Formula	Space group	Case	Theory	Remark	Result	experimental value
Cs2SrTe2O8	R-3m	on the lattice of Cs2SrSe2O8	HSE	-	average nearest-neighbor distance 2.023 angstrom	-
ordered Cd0.6Mg0.4Se	Imm2	-	SevenNet-0+D3(BJ) (machine-learned potential)	-	volume per atom 28 Å³/atom	-
ZnCu2Br2I2	P1	-	GFN1-xTB (tight binding)	-	volume per atom 30 Å³/atom	-
TiSi	Cmmm	uniaxial strain ε = +1.5% along [001]	GW (G0W0@PBE)	-	mean density of states in a window of roughly ±0.2 eV centred on E_F 0.520 states/eV per atom; ⟨v_F⟩ 4.766 10⁵ m/s	-
Pd3S	Cmcm	+2% (010) biaxial strain, out-of-plane dimension fixed	r²SCAN-L	-	mean density of states in a window of roughly ±0.2 eV centred on E_F 0.426 states/eV per atom	-
InAg7	Pmmm	-	PET-OMAD-S (machine-learned potential)	-	lowest ω_opt(Γ) (< 0 if imaginary) 70.15 cm^-1	-
GaAlNi3Ta	P4mm	-	r²SCAN	-	mean density of states in a window of roughly ±0.2 eV centred on E_F 0.671 states/eV per atom	-
YUO4	P4/mmm	+2.4% biaxial strain in the (001) plane	HSE	doubtful	calculated bandgap energy 0.0 eV	-
ordered GeS0.25Te0.75	R3m	-	r²SCAN	-	volume per atom 27 Å³/atom	-
Pt3NbS8	P-3m1	+2.4% (0001) biaxial strain	rev-vdW-DF2	-	volume per atom 19 Å³/atom	-
Ti2WCr3C6	C2/m	-	SevenNet-0 (machine-learned potential)	without LO-TO splitting	highest Γ-point phonon frequency 706 cm^-1	-
Ru3Ir3Ti2	P-3m1	-	SCAN	doubtful: it includes the strain energy of another functional's geometry	formation energy from the elements -0.5 eV/atom	-
vacancy-ordered double perovskite Rb2PtCl6	Fm-3m	+0.5% biaxial strain in the (001) plane	GW (G0W0@HSE06)	-	calculated smallest direct gap 4.812 eV	-
ordered Hf0.5Zr0.5O2	I41/a	-	GGA-PBEsol	-	cell length a 5.048 angstrom; cell length c 10.31 angstrom; theoretical density 8.439 g/cm3; average nearest-neighbor distance 2.060 angstrom; closest interatomic contact involving zirconium 2.078 angstrom	-
MnHf4	I4/m	-	HSE	-	calculated bandgap energy 0.0 eV	-
Ba2GeSe4	P21/m	+1% (100) biaxial strain	GGA-PBEsol	-	volume per atom 30 Å³/atom	unstrained Ba2GeSe4 (P21/m): volume 30.72 Å³/atom (diffraction)
ZrYBa2O6	C2/m	-	r²SCAN	-	cell length a 10.52 angstrom; b-axis length 6.069 angstrom; cell length c 6.110 angstrom; theoretical density 5.752 g/cm3; average nearest-neighbor distance 2.238 angstrom; angle β between the conventional lattice vectors a and c 125.4 degrees	-
CuPt3Ge6	R-3m	-	PET-OMat-S (machine-learned potential)	-	volume per atom 18 Å³/atom	-
Y4Rh3Pt	P4/mmm	+3% biaxial strain in the (110) plane, other dimensions held	r²SCAN	doubtful	E(ε) − E(0) 26.92 meV/atom	-
Sn5Se6	R-3m	at the lattice parameters of Sn5Te6	r²SCAN+rVV10	-	average nearest-neighbor distance 2.884 angstrom; average first-shell bond length around the Se site 3.000 angstrom	-
AuNaS2	C2/m	-	MACE-MPA-0 (machine-learned potential)	-	volume per atom 24 Å³/atom	-
wurtzite AlN	P63mc	-	HSE06+BSE	-	n_BSE(589 nm) 2.226	refractive index 2.15 (at 413.3 nm)
AgPt5Si	P4/mmm	-	GGA-PBEsol	-	elastic stiffness constant C33 304.1 GPa; elastic stiffness constant C44 69.99 GPa; polycrystalline Poisson's ratio ν (Hill average) 0.363; longitudinal wave speed c_L in a polycrystal 4.344 km/s; polycrystalline transverse sound velocity 2.012 km/s; Debye temperature from elastic wave velocities 271.5 K	-
Zr2Pt3SSe9	Cm	-	LDA	-	m_h* (harmonic average over directions) 0.913 m₀	-